Formula, Symmetry, System, Theory, Remark, Result, lab value
ordered GaP₀.₆As₀.₄(100) surface, #44, 5.9 Å thick film, r2SCAN, -, computed min. direct gap 0.882 eV, "GaP0.6As0.4 (alloy, F-43m): smallest direct gap = 2.16 eV (polycrystal, 1e+17 carriers per cm³, 300 K, electroreflectance)"
Hg1 I2 Pb2 S2, #12, -, HSE06, -, computed min. direct gap 3.049 eV, -
corundum-type diindium trioxide(0001) surface, -, 4.9 Å thick film, LAK, -, computed min. direct gap 1.701 eV, bulk In2O3 (Ia-3): band gap = 2.7 eV
Cl2 O4 Sr1, #68, -, HSE06+D3, -, computed min. direct gap 4.450 eV, -
Cd2 Pb2 Se5 Sn1(010) surface, #166, 8.4 Å thick film, mBEEF, -, computed min. direct gap 1.287 eV, -
boron monoselenide (BSe), #160, -, rev-vdW-DF2, -, computed min. direct gap 3.028 eV, -
Ag1 Br2 Cs1(001) surface, #129, 10.1 Å thick film, GW (G0W0 from PBEsol), -, computed min. direct gap 4.495 eV, -
LiBa2CuP2, P-6m2, -, HISS, -, computed min. direct gap 1.510 eV; directionally averaged hole effective mass (harmonic mean) 0.248 mₑ, -
Bi1 In1 Se3(001) surface, #62, 13.5 Å thick film, r2SCAN, -, computed min. direct gap 1.663 eV, -
O4 W1 Zn2(001) surface, #15, 10.8 Å thick film, HSE06, doubtful: this method may have relaxed the cell to another structure than the given one, computed min. direct gap 2.630 eV, -
KP, P212121, "(100) surface, 12.0 Å film", HISS, doubtful: the gap is so narrow that the bands may be crossed or inverted, computed min. direct gap 0.102 eV, -
Ca3W2N6, -, "(101) film, about 8 Å thick (on the ordered crystal's own axes)", HISS, -, computed min. direct gap 2.087 eV, -
Ge1 Sc2 Te4(100) surface, #119, 5.9 Å thick film, r2SCAN, -, computed min. direct gap 1.386 eV, -
silver antimony disulfide (AgSbS₂), #62, -, HSE06, -, computed min. direct gap 1.968 eV, "AgSbS2 (miargyrite, monoclinic, Cc): band gap = 1.72 eV (powder, diffuse reflectance spectroscopy)"
Ba1 Si1 Zn1(112̄0) surface, #194, 6.4 Å thick film, HSE06, doubtful, computed min. direct gap 0.406 eV, -
lanthanum scandium oxide (LaScO₃), #187, "(112̄0) surface, 8.9 Å thick film", HSE06, -, computed min. direct gap 2.335 eV, bulk LaScO3 (Pnma): band gap = 6.0 eV (onset of optical conductivity)
IrAsTe, Pca21, "(010) surface, 12.3 Å film", r2SCAN+D3(BJ), -, computed min. direct gap 0.867 eV, -
In1 O3 Sb1, #160, -, HSE12s, -, computed min. direct gap 4.990 eV, -
Hg1 S2 Zr1(112̄0) surface, #166, 7.2 Å thick film, SG4, -, computed min. direct gap 0.817 eV, -
At2 Pb1, #186, "2D slab, 4-layer slab", rVV10, -, computed min. direct gap 1.472 eV, -
ordered CdSe₀.₆Te₀.₄(010) surface, #160, 6.6 Å thick film, AM05, -, computed min. direct gap 1.646 eV, "CdSe0.6Te0.4 (hexagonal, P63mc): band gap = 1.55 eV (film, optical absorption)"
La1 P1 Te1, -, "slab cut parallel to the (010) plane, thickness t ≈ 8 Å (ordered-cell indices)", HSE06, -, computed min. direct gap 0.405 eV, -
Ba3 Bi2 Na3 P1(101̄0) surface, #189, 14.5 Å thick film, HSE06, -, computed min. direct gap 0.713 eV, -
Br1 I1 Pb1(001) surface, #62, 10.6 Å thick film, rMS-RPBEl, -, computed min. direct gap 2.667 eV, -